Computed values

Crystal  Symmetry  System  Theory  Compression modulus [GPa]  observed
ordered Ga₀.₂Al₀.₈P₀.₂Sb₀.₈  R3m, rhombohedral  -  DFT (PBEsol)  58  -
CoAl₂  P6̄2m, hexagonal  -  PET-OMat-S (machine-learned potential)  136  -
ordered Ga₀.₅Al₀.₅P₀.₇₅Sb₀.₂₅  P3m1, trigonal  -  hybrid DFT (HSE06)  78  -
HfNbCN  Pmma  -  PET-MAD-S 1.6 (machine-learned potential)  240  -
HfNbW2C4  Cmmm  -  DFT (PBEsol)  337  -
ordered Hg₀.₄Zn₀.₆S₀.₂Te₀.₈  R3m, rhombohedral  -  PET-MAD-S 1.6 (machine-learned potential)  46  -
HfSnGe₂O₈  Cm, monoclinic  -  DFT (PBEsol)  176  -
LuYO₃  P2₁/m, monoclinic  -  hybrid DFT (HSE06)  71  -
Y2AuCuGe2  P3m1  -  DFT (PBEsol)  102  -
LaLuH₄  P4/mmm, tetragonal  1 + 1 superlattice  PET-OMat-S (machine-learned potential)  76  -
HfTiNbN3  I4mm  -  DFT (PBEsol)  283  -
V2NiPd5  I4/mmm  -  DFT (PBEsol)  213  -
alpha-magnesium sulphate  -  at 5 GPa  PET-OMAD-S (machine-learned potential)  96  MgSO4 (Cmcm): bulk modulus 64.11 GPa (neutron powder diffraction to 6.4 GPa at room temperature)
CaLa₂Te₃  P3̄m1, trigonal  -  hybrid DFT (HSE06)  50  -
LiNbRhGa  F4̄3m, cubic  -  DFT (PBEsol)  168  -
ordered Mg₀.₅Zn₀.₅Se  P3m1, trigonal  -  DFT (PBEsol)  55  -
SrLaAgIn  F4̄3m, cubic  -  PET-OMAD-S (machine-learned potential)  42  -
ordered Zn₀.₇₅Hg₀.₂₅Se₀.₅S₀.₂₅Te₀.₂₅  Pm, monoclinic  -  PET-OMat-S (machine-learned potential)  49  -
silver tetraiodocadmate  P4̄2m, tetragonal  -  optB88-vdW  19  -
Au2CdI4  P-42m  -  DFT (PBEsol)  18  -
GaAlAs2  P2/m  -  DFT (r2SCAN)  68  -
TaCoRh  C2/m, monoclinic  -  DFT (PBEsol)  268  -
Sc₂SbSe  R3m, rhombohedral  -  PET-MAD-S 1.6 (machine-learned potential)  73  -
TaPd₂  I4/mmm, tetragonal  -  hybrid DFT (HSE06)  227  -
wurtzite AlN  P63mc  -  DFT (r2SCAN)  212  bulk modulus 202 GPa (wurtzite)
aluminum orthovanadate  F4̄3m, cubic  -  DFT (LDA)  101  -
tin sesquiselenide  R3̄m, rhombohedral  -  rVV10  40  -
V3Ir5  Amm2  -  DFT (PBEsol)  326  -
Sr₂CaF₆  Immm, orthorhombic  -  SevenNet-0 (machine-learned potential)  70  -
SrPdAu₄  F4̄3m, cubic  -  DFT (PBEsol)  119  -
Sc₂PbSnO₆  R3, rhombohedral  -  SG4  146  -
GaAl5P6  Pmm2  -  PET-OMAD-S (machine-learned potential)  82  -